Simulation summary

Tl3Ga3S3Te2Se (P31m)
functional: rVV10
remark: without LO-TO splitting
highest optical phonon frequency at Γ: 223 1/cm

Mn3AsTe4 (I-42m)
functional: GGA-PBEsol
remark: not the ground state; without LO-TO splitting
highest optical phonon frequency at Γ: 192 1/cm

RbAgH2Br4 (I222)
functional: r2SCAN+D3(BJ)
remark: without LO-TO splitting
highest optical phonon frequency at Γ: 841 1/cm

COSe (R3m), same cell size and shape as COS
functional: PET-OMat-S+D3(BJ) (machine-learned potential)
remark: without LO-TO splitting
highest optical phonon frequency at Γ: 1980 1/cm

ScIn3S6 (R3)
functional: SevenNet-l3i5 (machine-learned potential)
remark: without LO-TO splitting
highest optical phonon frequency at Γ: 315 1/cm

Ca2AsPS6 (R3), -0.5% biaxial strain in the (0001) plane
functional: r2SCAN+D3(BJ)
remark: without LO-TO splitting
highest optical phonon frequency at Γ: 575 1/cm

B4P2AsSb (Pmm2)
functional: GGA-PBEsol
remark: without LO-TO splitting
highest optical phonon frequency at Γ: 733 1/cm

LiSr2PO (P4/mmm)
functional: PBEsol+D3(BJ)
remark: without LO-TO splitting
highest optical phonon frequency at Γ: 451 1/cm

BeHg3S2Se2 (Fmm2), -2% (001) biaxial strain
functional: r²SCAN
remark: without LO-TO splitting
highest optical phonon frequency at Γ: 519 1/cm

CsNbCl6 (R-3), under 6 GPa
functional: PET-MAD-S 1.6 (machine-learned potential)
remark: without LO-TO splitting
highest optical phonon frequency at Γ: 387 1/cm

HfWS2Te2 (P3m1)
functional: r2SCAN+rVV10
remark: without LO-TO splitting
highest optical phonon frequency at Γ: 324 1/cm

NiCuTe (F-43m), under 15 GPa
functional: SevenNet-l3i5 (machine-learned potential)
remark: without LO-TO splitting
highest optical phonon frequency at Γ: 212 1/cm

Cu3Sn (Pm-3m)
functional: GGA-PBEsol
remark: without LO-TO splitting
highest optical phonon frequency at Γ: 206 1/cm

CuAgGa2S2Se2 (P1), same cell size and shape as CuAgIn2S2Se2
functional: GGA-PBEsol
remark: without LO-TO splitting
highest optical phonon frequency at Γ: 270 1/cm

L12 PdCu3 (Pm-3m), at 4.5 GPa
functional: PET-MAD-S 1.6 (machine-learned potential)
remark: without LO-TO splitting
highest optical phonon frequency at Γ: 256 1/cm

AgSO4 (I-4)
functional: HSE
remark: without LO-TO splitting
highest optical phonon frequency at Γ: 1066 1/cm
measured: AgSO4 (beta, monoclinic CuSO4-related, P21/c): highest zone-centre phonon 1184 cm⁻¹ (powder, Raman spectroscopy)

HgCdC4N4S4 (I-4), -1.5% uniaxial strain along [100]
functional: r²SCAN
remark: without LO-TO splitting
highest optical phonon frequency at Γ: 2203 1/cm
measured: unstrained HgCdC4N4S4 (I-4): highest zone-centre phonon 2120 cm⁻¹ (FTIR absorption)

LiCo2GaO4 (I-42m)
functional: GGA-PBEsol
remark: without LO-TO splitting
highest optical phonon frequency at Γ: 601 1/cm

LaInF6 (Fm-3m), +1% biaxial strain in the (001) plane
functional: GGA-PBEsol
remark: without LO-TO splitting
highest optical phonon frequency at Γ: 563 1/cm

CrB-type TaB, sheared by +4.5% between the [100] and [010] axes
functional: HSE
remark: without LO-TO splitting
highest optical phonon frequency at Γ: 617 1/cm

AgCu2PS4 (Pmn21), +0.8% uniaxial strain along [010]
functional: r²SCAN
remark: without LO-TO splitting
highest optical phonon frequency at Γ: 500 1/cm

Cd2PbS3 (P63mc)
functional: HSE
remark: without LO-TO splitting
highest optical phonon frequency at Γ: 295 1/cm

Ta4TiW5 (P4/mmm)
functional: r²SCAN
remark: without LO-TO splitting
highest optical phonon frequency at Γ: 274 1/cm

Ag5Al (P4/mmm), under 6 GPa
functional: HSE
remark: without LO-TO splitting
highest optical phonon frequency at Γ: 260 1/cm